Within DFT (PBEsol), LaGe3 (R-3m) is found to have a formation energy from the elements of -0.6 eV atom⁻¹.
A neutral C interstitial defect in ScHf3Zn8 (P3m1) (supercell of 36 atoms) was studied in HSE06 hybrid DFT, where its density of states within about 0.4 eV of the Fermi energy equals 0.547 states/eV per atom.
Within DFT (PBEsol), the (0001) surface of Au3Ag (P63/mmc) (7.2 Å film) is found to have a calculated band gap of 0.0 eV.
A (110) slab of RhPt4 (~9 Å thick ({210} of the parent cubic lattice)) was studied in HSE06 hybrid DFT, where its calculated band gap equals 0.0 eV.
YHf2Zr3N6(100) surface (C2/m) (d_slab = 13.7 Å) was studied in DFT (PBEsol), where its calculated band gap equals 0.0 eV.
Within r2SCAN meta-GGA, a Ti dopant on a vanadium site in Ba2V2O5 (P4/mmm) (1 out of 8) is found to have a density of states within about 0.4 eV of the Fermi energy of 0.311 states/eV per atom, a spin polarisation of the electronic states near the Fermi level of 82.68 % and a largest atomic spin magnetic moment of 1.806 Bohr magnetons.
Within r2SCAN meta-GGA, Ti3Ru2Au(101) surface (P4/mmm) (d_slab = 11.6 Å) is found to have a density of states within about 0.2 eV of the Fermi energy of 0.786 states/eV per atom.
Within HSE06 hybrid DFT, TbC3O6H3 (R3m) is found to have a largest atomic spin magnetic moment of 5.940 Bohr magnetons. Experimentally, it has an ordered moment of 8.86 μB (for Tb, 1.5 K, neutron powder diffraction in a 3 T field).
Within HSE06 hybrid DFT, a F dopant on an O site (site 2 of 4) in ZrVO4 (C2/m) (4.17% F doping) is found to have a calculated largest spacing between adjacent energy levels near the Fermi level of 2.706 eV, a calculated ε(lowest unoccupied) − ε(highest occupied) of 2.706 eV, a total spin moment per cell of 7 Bohr magnetons and a largest atomic spin magnetic moment of 1.621 Bohr magnetons.
Y2Ag2SeSTe2 (Cm) was studied in r²SCAN0 (remark: doubtful: it includes the strain energy of another functional's geometry), where its excess enthalpy over a mechanical mixture of R-3m YAgSeTe and R-3m YAgSTe equals 8.781 meV per atom.
Within DFT (PBEsol), the (110) surface of Ca2MgAu (P4/mmm) (10.2 Å film) is found to have a surface formation energy of 0.7 J/m².
HfZrPtAu (P4mm) was studied in DFT (PBEsol), where its elastic tensor component C33 equals 232.4 GPa, its elastic tensor component C44 equals 83.93 GPa, its excess enthalpy over a mechanical mixture of P4mm HfZrAu2 and P4mm HfZrPt2 equals 4.782 meV per atom, its Poisson's ratio (Voigt–Reuss–Hill average) equals 0.317, its longitudinal wave velocity of the polycrystalline aggregate equals 4.081 km s⁻¹ and its shear sound speed (polycrystalline) equals 2.114 km s⁻¹.
Nb8Pt (I4/mmm) was studied in r2SCAN meta-GGA, where its formation energy from the elements equals -0.2 eV atom⁻¹.
Hf6AgSb2 (P-62m) was studied in DFT (PBEsol) (remark: without LO-TO splitting), where its top zone-centre optical mode equals 199 cm-1.
LuHOSe (P2_1/m) was studied in HSE06 hybrid DFT, where its average volume per atom equals 16 Å^3/atom.
Within PET-OMat-S (machine-learned potential), Nb3Ge2 (P4/mbm) is found to have a lowest Γ-point phonon frequency excluding acoustic modes (imaginary reported as negative) of 74.91 cm-1.